Computed values

Q: What does PBE give for a neutral missing indium atom (v$_{In}$) in rock salt InN (32-site supercell) (remark: doubtful)?
A: The density of states within about 0.4 eV of the Fermi energy is 0.387 states/eV per atom.

Task: estimate the LDA result for a neutral missing tin atom (v$_{Sn}$) in SnGe$_{3}$Se$_{3}$Te [Pm, #6] (32-atom supercell, elemental reference states).
Answer: defect formation energy 1.27 eV

Task: estimate the WC result for the (11-20) facet of In$_{2}$NAs [R3m, #160] (thickness t = 5.8 Å).
Answer: ionization energy 4.75 eV

Task: estimate the PBE0@PBE result for the (11-20) facet of 2H-AlP (thickness t = 5.8 Å).
Answer: calculated VBM–CBM gap 2.69 eV
Measurements on bulk AlP (zincblende, F-43m) find a band gap of 2.45 eV (298 K, indirect).

Q: What does PBEsol+U give for the (11-20) facet of Zn$_{2}$SeTe [P3m1, #156] (thickness t = 4.1 Å)?
A: The ionization energy is 5.97 eV.

Q: What does Buckingham (force field) give for the (10-11) surface of TiO2 [P3221] (3.9 Å film)?
A: The surface energy per unit area is 0.64 J/m^2.
In experiments on TiO2 (rutile, P42/mnm), the mean surface energy is 2.2 J/m² (surface enthalpy).

Task: estimate the PET-MAD-S 1.6 (machine-learned potential) result for the (100) facet of FeB-type TiSi [Pnma, #62] (thickness t = 9.8 Å).
Answer: surface energy per unit area 2.66 J/m^2

Task: estimate the r2SCAN+SOC result for a neutral missing nickel atom (v$_{Ni}$) in B2 NiGa (Ga-rich limit, 32-atom supercell).
Answer: defect formation energy -0.35 eV

Task: estimate the HSE06 result for the scandium indium aluminum oxide ScInAl$_{2}$O$_{6}$ [R3, #146].
Answer: calculated VBM–CBM gap 5.32 eV

Q: What does r2SCAN give for a germanium dopant on an aluminum site (Ge$_{Al}$) (site 1 of 3) in Al$_{3}$NPAs [Imm2, #44] (on 1 of 15 sublattice sites)?
A: The unit cell dimension a is 3.653 Å, the unit-cell parameter b is 3.663 Å, the c is 15.34 Å, the avg. dopant–NN distance (4 neighbors) is 2.350 Å and the volume change per atom is 0.223 %.

Q: What does PBEsol give for the (0001) facet of alpha-quartz SiO$_{2}$ [P3$_{2}$21, #154] (thickness t = 5.4 Å)?
A: The average nearest-neighbor distance ⟨d$_{NN}$⟩ is 1.575 Å, the film thickness measured between the outermost atomic centers is 4.472 Å and the shortest interatomic distance is 1.520 Å.

Task: estimate the r2SCAN+D4 result for a phosphorus dopant on an oxygen site (P$_{O}$) in HCdOCl [P6$_{3}$mc, #186] (on 1 of 8 sublattice sites).
Answer: M$_{tot}$ per cell 1 μ_B and largest single-site spin moment (m$_{max}$) 0.065 μ_B

Q: What does PBEsol+D3(BJ) give for In$_{3}$Ga$_{3}$S$_{2}$Se$_{4}$ [Cm, #8] (remark: doubtful: it includes the strain energy of another functional's geometry)?
A: The formation enthalpy is -0.51 eV per atom.

Q: What does LDA give for a free-standing 2D crystal of gallium sulfide GaS [P6$_{3}$mc, #186] (1 monolayer)?
A: The calculated VBM–CBM gap is 2.50 eV.
When GaS (2H hexagonal, P63/mmc) is measured, the band gap is 2.7 eV (few layers, 5 layers, spectroscopic imaging ellipsometry).

Q: What does B3LYP give for Ba substituting for Ca in cotunnite-type CaH2 [Pnma] (1 in 8)?
A: The calculated largest energy gap near the Fermi level is 4.449 eV and the calculated electronic gap between occupied and empty levels is 4.449 eV.

Q: What does optB88-vdW give for a neutral missing tungsten atom (v$_{W}$) (site 3 of 3) in W$_{2}$S$_{3}$Se [P-6m2, #187] (36-site supercell) (remark: doubtful: the moment doesn't fit the electron count, so bands are partly filled on this k-mesh)?
A: The M$_{tot}$ per cell is 0.625 μ_B and the largest single-site spin moment (m$_{max}$) is 0.101 μ_B.

Task: estimate the LDA result for a free-standing 2D crystal of PbSeO$_{3}$ [P2$_{1}$/m, #11] (1 monolayer).
Answer: calculated minimum vertical band gap 3.549 eV
Experimentally, bulk PbSeO3 (P21/m) has a band gap of 3.17 eV.

Task: estimate the SCAN result for a neutral oxygen interstitial defect (O$_{i}$) in AlB2-type HfB$_{2}$ (B-rich limit, 24-atom supercell) (remark: doubtful: it includes the strain energy of another functional's geometry).
Answer: defect formation energy 1.77 eV

Task: estimate the PBE result for a neutral missing rhenium atom (v$_{Re}$) (site 2 of 2) in C14 Laves phase ZrRe$_{2}$ (36-site supercell).
Answer: density of states within about 0.4 eV of the Fermi energy 0.936 states/eV per atom

Q: What does PBE give for Ge$_{5}$SiN$_{8}$ [I-4, #82]?
A: The calculated largest energy gap near the Fermi level is 1.987 eV and the calculated electronic gap between occupied and empty levels is 1.987 eV.

Q: What does rigid-ion Morse (force field) give for SnSiO4 [P21] (remark: doubtful: it relaxed to a cell whose proportions differ from the given one's by over 8%)?
A: The mean atomic volume is 14.5 A^3/atom.

Q: What does r2SCAN+rVV10 give for a (11-20) film of GaAlN2 (about 8 Å thick)?
A: The ionization energy is 5.96 eV.

Task: estimate the PBEsol result for InGa$_{2}$PSbAs [P1, #1].
Answer: mean atomic volume 25.3 A^3/atom

Task: estimate the r2SCAN+rVV10 result for Si5Ge2C [P-42m].
Answer: density of states within about 0.4 eV of the Fermi energy 0.060 states/eV per atom, G$_{VRH}$ 76.96 GPa, E$_{VRH}$ 187.0 GPa, formation energy referenced to the P-43m phases of Si$_{5}$Ge$_{3}$ and Si$_{5}$C$_{3}$ 146.5 meV atom⁻¹, polycrystalline Poisson's ratio ν (Hill average) 0.215 and H$_{V}$ (empirical estimate) 11.62 GPa